Computed values

We ran DFT-LDA on a nanosheet of CrI3 (remark: without LO-TO splitting) and found that its maximum zone-center phonon frequency (no LO-TO splitting) is 268 1/cm.

We ran PET-MAD-S 1.6 (machine-learned potential) on TaMo [#65] (remark: without LO-TO splitting) and found that its maximum zone-center phonon frequency (no LO-TO splitting) is 188 1/cm.

When Sc2InGaB2N6 [#5] is calculated with PET-MAD-S 1.6+D3(BJ) (machine-learned potential) (remark: without LO-TO splitting), the maximum zone-center phonon frequency (no LO-TO splitting) is 1708 1/cm.

When diamond (C) (uniaxially strained by -1% along [001]) is calculated with DFT (PBE) (remark: without LO-TO splitting), the maximum zone-center phonon frequency (no LO-TO splitting) is 1309 1/cm. Experiment gives unstrained C (diamond, Fd-3m) a highest zone-centre phonon of 1332 cm⁻¹ (single crystal, Raman).

We ran SevenNet-0 (machine-learned potential) on CaAl2Si2 [#164] ((0001) in-plane biaxial strain of +2%) (remark: without LO-TO splitting) and found that its maximum zone-center phonon frequency (no LO-TO splitting) is 331 1/cm.

We ran GFN1-xTB (tight binding) on Mo2S3Se [P3m1] (+3% uniaxial strain along [1-100]) (remark: doubtful: it relaxed to a cell whose proportions differ from the given one's by over 8%; without LO-TO splitting) and found that its maximum zone-center phonon frequency (no LO-TO splitting) is 391 1/cm.

We ran r2SCAN meta-GGA on galena (PbS) (uniaxially strained by -1.2% along [001]) (remark: without LO-TO splitting) and found that its maximum zone-center phonon frequency (no LO-TO splitting) is 89 1/cm. Measurements on unstrained PbS (Fm-3m) find a highest zone-centre phonon of 65.04 cm⁻¹ (300 K, zone-centre TO phonon).

We ran r2SCAN meta-GGA on wurtzite CdS [#186] (remark: without LO-TO splitting) and found that its maximum zone-center phonon frequency (no LO-TO splitting) is 297 1/cm. In experiments on CdS (F-43m), the highest zone-centre phonon is 246 cm⁻¹ (film, 4.1 nm, 100 K, in situ resonant Raman).

When cubic Rb2PtI6 ((001) in-plane biaxial strain of -1.5%) is calculated with r2SCAN meta-GGA (remark: without LO-TO splitting), the maximum zone-center phonon frequency (no LO-TO splitting) is 179 1/cm.

We ran DFT (PBE) on NiSi2 [Fm-3m] (+2% biaxial strain in the (111) plane) (remark: without LO-TO splitting) and found that its maximum zone-center phonon frequency (no LO-TO splitting) is 315 1/cm.

When ordered Sc0.75In0.25N [#123] is calculated with DFT (PBEsol) (remark: without LO-TO splitting), the maximum zone-center phonon frequency (no LO-TO splitting) is 611 1/cm.

We ran PET-MAD-S 1.6 (machine-learned potential) on AuCuSnSb [#156] (remark: without LO-TO splitting) and found that its maximum zone-center phonon frequency (no LO-TO splitting) is 195 1/cm.

When anti-K2NiF4-type Ca4Sb2O is calculated with DFT (PBE) (remark: without LO-TO splitting), the maximum zone-center phonon frequency (no LO-TO splitting) is 324 1/cm.

When cubic perovskite BaMoO3 [Pm-3m] (at 2 GPa) is calculated with DFT (PBE) (remark: without LO-TO splitting), the maximum zone-center phonon frequency (no LO-TO splitting) is 538 1/cm.

We ran PET-MAD-S 1.6 (machine-learned potential) on Cu2PbGeS4 [#82] (remark: without LO-TO splitting) and found that its maximum zone-center phonon frequency (no LO-TO splitting) is 335 1/cm.

When ordered Sn0.5Ge0.5O2 [#65] ((010) in-plane biaxial strain of -3%) is calculated with rigid-ion Morse (force field) (remark: without LO-TO splitting), the maximum zone-center phonon frequency (no LO-TO splitting) is 993 1/cm.

When KCdLuH6 [#156] is calculated with DFT (PBEsol) (remark: without LO-TO splitting), the maximum zone-center phonon frequency (no LO-TO splitting) is 1434 1/cm.

We ran r2SCAN meta-GGA on ordered GaP0.25As0.75 [#38] ((001) in-plane biaxial strain of -3%) (remark: without LO-TO splitting) and found that its maximum zone-center phonon frequency (no LO-TO splitting) is 360 1/cm.

We ran PBE+D3(BJ) on 1T-TaSe2 ((0001) in-plane biaxial strain of -0.75%) (remark: without LO-TO splitting) and found that its maximum zone-center phonon frequency (no LO-TO splitting) is 272 1/cm.

When LiInO2 [#141] (uniaxial ε_[001] = +2%, ε⊥ = 0) is calculated with DFT (PBEsol) (remark: without LO-TO splitting), the maximum zone-center phonon frequency (no LO-TO splitting) is 539 1/cm.

When CoV2 [#225] is calculated with r2SCAN meta-GGA (remark: without LO-TO splitting), the maximum zone-center phonon frequency (no LO-TO splitting) is 259 1/cm.

When MgZn2S3 [#156] (ε_biax = +3% in the (0001) plane, all other strains zero) is calculated with DFT-LDA (remark: without LO-TO splitting), the maximum zone-center phonon frequency (no LO-TO splitting) is 363 1/cm.

We ran CHGNet 0.3.0 (machine-learned potential) on Zn4S3Se [P3m1] (at 1.5 GPa) (remark: without LO-TO splitting) and found that its maximum zone-center phonon frequency (no LO-TO splitting) is 305 1/cm.

We ran DFT (PBEsol) on a nanosheet of BiSbTe3 (under an in-plane biaxial strain of +1%) (remark: without LO-TO splitting) and found that its maximum zone-center phonon frequency (no LO-TO splitting) is 166 1/cm.